According to PBE, SrCd2CO (P3m1) (on the lattice of SrZn2CO) has a density of states within about 0.2 eV of the Fermi level of 0.183 states/eV per atom.

At the rSCAN level, ZrSi3O8 (P-4m2) (remark: doubtful) shows a hole mass (harmonic mean over directions) of 1.871 m_e.

At the EAM (force field) level, Fe₄Co₃Pt (P4/mmm, tetragonal) (remark: doubtful: it relaxed to a cell whose proportions differ from the given one's by over 8%) shows a volume of 11.5 Å³ per atom.

At the PBEsol level, InAl (Pm3̄m, cubic) shows a density of 5.519 g/cm³, a mean distance to the nearest neighbour of 3.026 Å, a lattice constant a of 3.494 Å and a mean distance from the Al site to its 8 nearest neighbours of 3.026 Å.

At the PET-MAD-S 1.6 (machine-learned potential) level, InBSb2 (P-4m2) shows a shear modulus (Hill average) of 30.45 GPa, a Young's modulus (Hill average) of 78.43 GPa, an elastic constant C11 of 94.32 GPa, an elastic constant C12 of 37.60 GPa, an elastic constant C13 of 46.57 GPa and an elastic constant C33 of 107.8 GPa.

At the SevenNet-l3i5 (machine-learned potential) level, ZnSiN₂ (P2₁/c, monoclinic) (-0.5% biaxial strain in the (001) plane) shows an energy relative to the unstrained cell of 0.531 meV/atom and a mean in-plane stress, positive in tension of -1.524 GPa.

According to PBE, InGa₂Al₂N₅ (Cm, monoclinic) has a volume of 12.0 Å³ per atom.

At the HSE06 level, a nanosheet of SnPbSSe shows a calculated smallest direct gap of 1.238 eV.

At the HSE06@PBE level, PbGePAs (R3m, rhombohedral) (on the lattice of PbSnPAs) (remark: doubtful: the gap is so narrow that the bands may be crossed or inverted) shows a calculated smallest direct gap of 0.178 eV.

According to PBE, Pb₄SSeTe₂ (Pmm2, orthorhombic) (remark: doubtful) has a mean electron mass of 0.16 electron masses.

At the PET-OMat-S (machine-learned potential) level, BVO₄ (Cmmm, orthorhombic) (remark: doubtful: it relaxed to a cell whose proportions differ from the given one's by over 8%) shows a volume of 9.1 Å³ per atom.

According to PBEsol, galena (PbS) (Fm-3m) (+1.5% uniaxial strain along [001]) has an energy relative to the unstrained cell of 2.473 meV/atom and a uniaxial stress, positive in tension of 1.991 GPa.

According to PBE, half-Heusler TiPtSn (F-43m) has a volume of 20.2 Å³ per atom. Measurements on it find a volume of 19.48 Å³/atom (diffraction).

At the BLYP level, Fe₃CoPt₂ (P3m1, trigonal) (remark: doubtful: it includes the strain energy of another functional's geometry) shows an energy of formation of 0.08 eV per atom.

At the PBEsol level, BaSrZr₂O₆ (Amm2, orthorhombic) (-1.2% uniaxial strain along [001]) shows a longest distance from Zr to its first shell of neighbours of 2.104 Å and a mean transverse strain of 0.324 %.

According to MACE-MPA-0 (machine-learned potential), Sb₂GaAlN₄ (P3m1, trigonal) has a lowest optical phonon at the zone centre (negative if imaginary) of -59.80 cm⁻¹.